Simulation summary

Al6PAs3Sb2 in Pmm2, +2.4% uniaxial strain along [010]; DFT (LDA); a-axis lattice constant: 4.187 Å; unit-cell parameter b: 4.087 Å; lattice parameter c: 17.02 Å; density ρ: 3.770 g/cm3; nearest-neighbor distance averaged over all atoms: 2.489 Å; minimum first-shell coordination distance d_min of Al: 2.405 Å
MnFeNi4O8 in F-43m, #216; PBE+U; a-axis lattice constant: 8.382 Å
stannite Cu2ZnGeTe4, at 4 GPa; DFT-r2SCAN; a-axis lattice constant: 5.898 Å; lattice parameter c: 11.74 Å; density ρ: 6.306 g/cm3; nearest-neighbor distance averaged over all atoms: 2.525 Å; mean distance between the tellurium site and the 4 closest atoms: 2.551 Å; vs lab value: Cu2ZnGeTe4 (I-42m) at ambient pressure: a = 5.954 Å (reported as stannite, Cu/Zn disorder likely, X-ray diffraction); Cu2ZnGeTe4 (stannite, I-42m) at ambient pressure: density 6.067 g/cm³ (300 K, X-ray)
NiFe2IrO6 in P-1, #2; PBE+U; a-axis lattice constant: 5.192 Å; unit-cell parameter b: 5.216 Å; lattice parameter c: 7.710 Å
ordered Mg0.5Zn0.5O in P3m1, #156, P3m1 order with 50% unlike pairs; DFT-PBEsol; a-axis lattice constant: 3.267 Å; lattice parameter c: 15.39 Å; density ρ: 4.260 g/cm3; nearest-neighbor distance averaged over all atoms: 1.973 Å
ordered Mg0.75Zn0.25F2 in Pmmm, #47; DFT-PBEsol; a-axis lattice constant: 3.077 Å; unit-cell parameter b: 6.572 Å; lattice parameter c: 6.588 Å; density ρ: 3.618 g/cm3; nearest-neighbor distance averaged over all atoms: 1.991 Å
L12 AuCu3 in Pm-3m; DFT-PBEsol; a-axis lattice constant: 3.714 Å; density ρ: 12.56 g/cm3; nearest-neighbor distance averaged over all atoms: 2.626 Å; vs lab value: a = 3.743 Å (L1_2, 293 K)
orthorhombic perovskite sodium trifluoromanganate; PBE+U; a-axis lattice constant: 5.830 Å; unit-cell parameter b: 8.117 Å; lattice parameter c: 5.617 Å; vs lab value: a = 5.747, b = 8.004, c = 5.548 Å (diffraction, on the paper's own axes)